Simulation summary

| compound | space group | case | experimental value | theory | remark | result |
|---|---|---|---|---|---|---|
| RuNi2Cu | No. 187 | - | - | DFT (r2SCAN) | - | density of states within about 0.4 eV of the Fermi energy 1.132 states/eV per atom |
| ordered Ge0.75Si0.25(010) surface | No. 25 | 19.5-Å-thick slab passivated with hydrogen | - | HSE12s | - | CBM depth below vacuum 3.6 eV |
| ScBiSe(110) surface | No. 129 | 5.4 Å thin film | - | DFT-LDA | - | theoretical band gap 0.0 eV |
| Ba3Ti2InO9 | No. 164 | neutral Ba-site vacancy (V_Ba) (site 1 of 2), pure-element reservoirs, 30-atom supercell | - | DFT (PBEsol) | doubtful | E_form 9.4 eV |
| FeWO4Cl | No. 129 | free-standing 2D crystal, 1 monolayer | - | rVV10 | not the ground state | electron band mass 1.46 m₀ |
| LiErNiSn | No. 216 | - | - | DFT (r2SCAN) | - | net magnetization 0.7 μB per atom |
| Ga2AlInP3As | No. 8 | - | - | DFT (r2SCAN) | - | S-wave velocity of the polycrystalline material 3.328 km/s; θ_D^el 391.7 K |
| LaCN2F | No. 63 | As at the N position (As_N), substituted fraction x = 1/20 | - | DD-RSH-CAM | - | theoretical max. energy gap near E_F 4.147 eV; theoretical ε(lowest unoccupied) − ε(highest occupied) 4.147 eV |
| Ca2CoC2N2 | No. 15 | Ni at the Co position (Ni_Co), substituted fraction x = 1/4 | - | DFT (PBEsol) | doubtful: it relaxed to a cell whose proportions differ from the given one's by over 8% | density of states within about 0.4 eV of the Fermi energy 0.273 states/eV per atom |
| Ti2PtCu | P4/mmm | neutral Cu vacancy, 32-atom cell | - | DFT (r2SCAN) | - | density of states within about 0.4 eV of the Fermi energy 1.125 states/eV per atom |
| SrGa2Al | Pnma | (001) surface, 11.4 Å film | - | DFT (r2SCAN) | - | ⟨d_NN⟩ 2.744 Å; height difference between the highest and lowest nuclei in the film 9.520 Å; shortest interatomic distance 2.555 Å |
| NaRaIrH6(110) surface | No. 216 | 8.4 Å thin film | - | r2SCAN+rVV10+SOC | doubtful: the cells may differ in a second way, such as a distortion that only some of them made, so their differences needn't come from the stated change | CBM depth below vacuum 1.5 eV |
| Ba4Fe3PbO12 | No. 229 | Ca at the Ba position (Ca_Ba), substituted fraction x = 1/8 | - | PBEsol+DMFT | - | largest long-lived d-shell local moment in the paramagnetic state 3.794 μ_B; maximum equal-time d-shell moment 3.949 μ_B |
| K4Ag2SbBi | No. 38 | neutral Sb-site vacancy (V_Sb), pure-element reservoirs, 32-atom supercell | - | MACE-MPA-0 (machine-learned potential) | - | E_form 2.2 eV |
| Mg3Pd2Ag3(10-10) surface | No. 189 | 6.3 Å thin film | - | mBEEF | doubtful: it includes the strain energy of another functional's geometry | surface formation energy 1.2 J/m2 |
| CaMg5Sc4 | No. 123 | - | - | BEEF-vdW | - | density of states within about 0.4 eV of the Fermi energy 1.079 states/eV per atom |
| YSc3Zn8 | No. 156 | - | - | DFT (r2SCAN) | - | lattice parameter a 5.282 Å; c-axis length 8.504 Å |
| SnSi3C2Ge2 | No. 156 | - | - | DFT (r2SCAN) | - | formation energy from the elements 0.4 eV per atom |
| Sc2FeCo3(10-10) surface | No. 194 | 4.2 Å thin film | - | hybrid DFT (HSE06) | - | net magnetization 1.1 μB per atom |
| Ba3Cu2Si4 | No. 12 | - | - | DFT-LDA | - | mean atomic volume 24 Å3/atom |
| NiPt | - | (001) slab, film thickness ~8 Å | - | hybrid DFT (HSE06) | doubtful: the cells may be in different spin or electronic states, so their differences needn't come from the stated change | density of states within about 0.2 eV of the Fermi energy 0.341 states/eV per atom; DOS spin polarization near E_F -45.78 %; largest local magnetic moment (spin contribution) 1.327 μ_B |
| wurtz-stannite Ag2CdSiS4 | - | - | band gap = 2.56 eV (powder, diffuse reflectance) | r2SCAN+rVV10 | - | theoretical max. energy gap near E_F 1.502 eV; theoretical ε(lowest unoccupied) − ε(highest occupied) 1.502 eV |
| LaRu(11-20) surface | No. 194 | 7.3 Å thin film | - | rev-vdW-DF2 | - | work function φ 3.4 eV |
| Ti3C2Si | P63/mmc | B substituting for C, 1 in 16 | - | DFT (r2SCAN) | - | substitutional energy 1.3 eV |